{"formula": "orthorhombic NiSO4 (nickel sulfate)", "sg": "Cmcm", "case": "S_i×, 48-atom cell", "xc": "r2SCAN", "remark": "not the ground state", "net μ_spin per cell [μB]": 16, "highest spin magnetic moment among all atomic sites [μB]": 1.724}
{"formula": "rhombohedral CsHSe(11-20) surface", "sg": "R3m", "case": "8.4 Å film", "xc": "HSE06", "theoretical band-gap energy [eV]": 3.51}
{"formula": "hexagonal ScRbTe2(11-20) surface", "sg": "P6_3/mmc", "case": "4.3 Å film", "xc": "HSE06", "ionization energy [eV]": 5.30}
{"formula": "Co2Fe2Ge", "case": "slab model of the (0001) surface, about 12 Å thick (on the ordered crystal's own axes), with Ru for the outermost Fe", "xc": "GAM", "net magnetization [μB per atom]": 1.66}
{"formula": "monoclinic Al11PdLa", "sg": "C2/m", "case": "Co_Pd, 1 in 4", "xc": "r2SCAN", "substitution energy E_sub [eV]": 0.76}
{"formula": "orthorhombic Co2Ca2BC", "sg": "Imma", "xc": "OFR2", "remark": "doubtful: it includes the strain energy of another functional's geometry", "ΔE_mix vs. P4/nmm CaCoC and P4/nmm CaCoB [meV/atom]": 4.789}
{"formula": "ThSi2-type yttrium disilicide", "sg": "I4_1/amd", "case": "Ta_Y, 1 in 10", "xc": "MACE-MPA-0 (machine-learned potential)", "substitution energy E_sub [eV]": 2.96}
{"formula": "ZrPtS3Se", "sg": "P3m1", "case": "Sb substituting for S (site 3 of 3), 1 in 12", "xc": "vdW-DF3-opt2", "theoretical energy separation between the highest filled and lowest empty states [eV]": 0.000}
{"formula": "Ba3Sr3Mg3Zn2HgN3", "sg": "Pmmm", "xc": "HSE06", "formation enthalpy [eV per atom]": -0.29}
{"formula": "orthorhombic IrPTe(010) surface", "sg": "Pmn2_1", "case": "19.6 Å film", "xc": "r2SCAN", "workfunction [eV]": 4.87}
{"formula": "hexagonal Ga9Fe2La", "sg": "P6/mmm", "case": "Ga_i×, 24-atom cell", "xc": "r2SCAN", "remark": "doubtful: the result may have an error that comes from the set-up or the analysis", "maximum displacement of a host atom from its unrelaxed position [Å]": 2.228}
{"formula": "monoclinic Pd2SrS4", "sg": "P2_1/m", "case": "S_Pd× (site 1 of 2), 28-atom cell, from the pure elements", "xc": "r2SCAN", "E_form [eV]": 2.20}
{"formula": "monoclinic SnSr5S6", "sg": "C2/m", "xc": "SOGGA", "theoretical band-gap energy [eV]": 1.78}
{"formula": "Y5Co2Si", "sg": "Fmmm", "case": "La substituting for Y (5-fold site), 1 in 20", "xc": "PBEsol", "substitution energy E_sub [eV]": 0.16}
{"formula": "IrGeSe", "case": "slab model of the (001) surface, about 14 Å thick (on the ordered crystal's own axes), with S for the outermost Se", "xc": "HISS", "remark": "doubtful: this k-mesh is coarse for a metal", "workfunction [eV]": 4.82}
{"formula": "MnFe2PdNi2", "case": "(110) film, about 7 Å thick (on the ordered crystal's own axes)", "xc": "r2SCAN", "net magnetization [μB per atom]": 1.99}
{"formula": "Nb5Ga3", "sg": "I4/mcm", "case": "(101) surface, 6.8 Å film", "xc": "HSE06", "theoretical band-gap energy [eV]": 0.00, "experimental value": "bulk Nb5Ga3 (tetragonal, I4/mcm): band gap = 0 eV (a metal, no gap)"}
{"formula": "cubic Fe2HfGe", "sg": "Fm-3m", "xc": "LDA+SOC", "theoretical band-gap energy [eV]": 0.00}
{"formula": "Cd2Sn2PSb3", "sg": "C2", "case": "neutral Sn vacancy, 32-atom cell, from the pure elements", "xc": "PBEsol", "E_form [eV]": 1.11}
{"formula": "cubic AgIrZrSc", "sg": "F-43m", "xc": "PET-MAD-S 1.6 (machine-learned potential)", "wavenumber of the lowest-lying optical phonon at the Brillouin zone centre (negative if imaginary) [cm⁻¹]": 71.46}
{"formula": "monoclinic W2Nb5Ta5", "sg": "C2/m", "case": "Zr_Ta (next to 6 Nb, 6 Ta and 2 W), 1 in 15", "xc": "MS-PBEl", "density of electronic states g(E) within roughly 0.4 eV on either side of the Fermi level [states/eV per atom]": 1.154}
{"formula": "monoclinic Hf5S6Se4", "sg": "C2/m", "case": "freestanding sheet, 2 layers", "xc": "r²SCAN+rVV10", "theoretical band-gap energy [eV]": 1.17, "experimental value": "bulk HfS1.2Se0.8 (alloy, CdI2-type layered hexagonal, P-3m1): band gap = 1.66 eV (300 K, optical absorption)"}
{"formula": "NiS2", "sg": "Pnnm", "case": "(100) surface, 18.1 Å film", "xc": "PBEsol", "theoretical band-gap energy [eV]": 0.00, "experimental value": "bulk NiS2 (Pa-3): band gap = 0.27 eV"}
{"formula": "Sb3Te4", "sg": "Cmmm", "xc": "MVS", "density of electronic states g(E) within roughly 0.4 eV on either side of the Fermi level [states/eV per atom]": 0.352}